With LAK, we obtain for cubic K2CrF6 (Fm-3m) a largest atomic spin magnetic moment of 2.075 Bohr magnetons. With r2SCAN meta-GGA, we obtain for a neutral Ta vacancy (VTa) in TaZrC2 (#166) (28-atom supercell, referenced to the pure elements) a formation energy E_f of 6.35 eV. Calculations on RuFeCr2N (#123) with DFT (PBE) (remark: doubtful) yield a density of states within about 0.4 eV of the Fermi energy of 1.133 states/eV per atom. With DFT (PBE), we obtain for the (100) surface of GaAl (Aem2) (9.1 Å film) an average nearest-neighbor distance of 2.611 angstrom, an extent of the slab's atomic coordinates along the surface normal of 7.092 angstrom and a separation of the closest pair of atoms of 2.603 angstrom. With DFT (PBE), we obtain for In5As3Sb2 (#8) an average volume per atom of 32.3 Å³/atom. Calculations on the (100) CdTl2GeTe4 surface (#121) (thickness t = 12.5 Å) with DFT (PBE) (remark: doubtful: it includes the strain energy of another functional's geometry) yield a surface energy γ of 0.11 J/m^2. With DFT (PBE), we obtain for the (110) LiI surface (#225) (thickness t = 10.6 Å) an electron affinity χ of 2.19 eV. Measurements on LiI (Fm-3m) find an electron affinity of 1.4 eV. Calculations on a 2D sheet of orthorhombic GeSe (3-layer slab) with optB88-vdW yield a calculated min. direct gap of 0.952 eV. When GeSe (Pnma) is measured, the smallest direct gap is 1.52 eV (nanostructure, 4 layers, diffuse reflectance). With DFT (PBE), we obtain for a 2D sheet of InS an ionization potential of 6.36 eV. With PET-OMat-S (machine-learned potential), we obtain for Pb incorporated on the Al sublattice (PbAl) (site 3 of 3) in Al3GaAs4 (#10) (on 1 of 12 sublattice sites) a substitution energy E_sub of 1.12 eV. Calculations on the (001) CaCl2-type CaBr2 surface (thickness t = 8.6 Å) with DFT (PBEsol) yield an average nearest-neighbor distance of 2.777 angstrom, an extent of the slab's atomic coordinates along the surface normal of 6.840 angstrom and a separation of the closest pair of atoms of 2.755 angstrom. With DFT (PBEsol), we obtain for a neutral Al vacancy (VAl) (site 2 of 3) in Al3YO6 (#146) (40-atom supercell, referenced to the pure elements) a formation energy E_f of 11.46 eV. With r²SCAN+rVV10, we obtain for the (11-20) Ca3SSe2 surface (#187) (thickness t = 10.2 Å) an electron affinity χ of 2.33 eV. With DFT (PBE), we obtain for MoHfC (#156) a density of states within about 0.2 eV of the Fermi energy of 0.660 states/eV per atom, a ⟨vF⟩ of 2.100 10⁵ m/s, a GH of 59.41 GPa, a Hill-averaged Young's modulus of 162.9 GPa, a C11 of 372.8 GPa and a C12 of 136.5 GPa. With MACE-MPA-0+D3(BJ) (machine-learned potential), we obtain for BiSbI6 (#146) a bulk elastic modulus of 9 GPa. With revPBE+D3(BJ), we obtain for the (010) In3PSb2 surface (#44) (thickness t = 20.1 Å) an ionization potential of 4.44 eV. With RPBE, we obtain for orthorhombic NiTiSi (#62) a density of states within about 0.4 eV of the Fermi energy of 0.553 states/eV per atom. With DFT (PBE), we obtain for fcc Co (remark: doubtful) a cell length a of 3.454 angstrom, a mass density of 9.496 g/cm³, an average nearest-neighbor distance of 2.443 angstrom and a separation of the closest pair of atoms of 2.443 angstrom. When it is measured, a = 3.545 Å (α, fcc, above 422 C) and the density is 8.8 g/cm³ (fcc, 298 K). Calculations on the (100) VTiO4 surface (#113) (thickness t = 9.1 Å) with PW91 (remark: doubtful) yield a density of states within about 0.2 eV of the Fermi energy of 0.202 states/eV per atom and a DOS spin polarization near EF of 99.61 %. Calculations on a neutral Al interstitial in In2AlN3 (Cmc21) (36-atom cell, from the pure elements) with SevenNet-l3i5 (machine-learned potential) yield a formation energy E_f of 3.91 eV. With DFT-LDA, we obtain for the (11-20) ZnSiN2 surface (#156) (thickness t = 4.6 Å) an electron affinity χ of 4.82 eV. With DFT (PBE), we obtain for Fe2BiLaO6 (#146) a largest atomic spin magnetic moment of 3.696 Bohr magnetons. Calculations on the (0001) alpha-quartz SiO2 surface (thickness t = 12.7 Å) with MACE-MPA-0+D3(BJ) (machine-learned potential) yield a surface energy γ of 2.38 J/m^2. In the lab, SiO2 (quartz, P3121) shows a mean surface energy of 0.78 J/m² (powder). With DFT (PBE), we obtain for the (100) TiHfO4 surface (#31) (thickness t = 7.8 Å) a calculated band gap of 3.87 eV. Measurements on TiHfO4 (orthorhombic, Pbcn) find an optical gap of 3.42 eV (film, annealed, indirect allowed transition, XPS Hf:Ti 0.38:0.62, optical absorption). With DFT (PBE), we obtain for a neutral Ti vacancy (VTi) (next to 6 N) in NbTi2CN2 (#156) (calculated in a cell of 24 atoms) a density of states within about 0.4 eV of the Fermi energy of 0.338 states/eV per atom. With DFT (PBEsol), we obtain for Cd3ZnMg2SSe5 (#156) an electron effective mass m* of 0.11 m₀. Calculations on TiGeO4 (#65) with DFT (PBEsol) yield a calculated min. direct gap of 1.247 eV. Calculations on Bi4ZnMgO12 (#6) with DFT (PBEsol) yield a formation energy of -1.03 eV atom⁻¹. With DFT-LDA, we obtain for a 2D sheet of PtSSe (#11) (2-layer slab) an electron affinity χ of 4.94 eV. With SevenNet-l3i5 (machine-learned potential), we obtain for a neutral Al vacancy (VAl) (site 1 of 6) in Al6Pt3Co (#156) (30-atom supercell, referenced to the pure elements) a formation energy E_f of 2.08 eV. Calculations on a neutral Bi vacancy (VBi) (site 1 of 2) in FeBi2LaO6 (#146) (30-atom supercell, referenced to the pure elements) with DFT (PBEsol) yield a formation energy E_f of 2.94 eV. With PBE+D3(BJ), we obtain for Bi2MnTe4 (#166) (remark: not the ground state) a calculated band gap of 0.32 eV. When Bi2MnTe4 (R-3m) is measured, the band gap is 0.17 eV (single crystal, 30 K, infrared interband onset).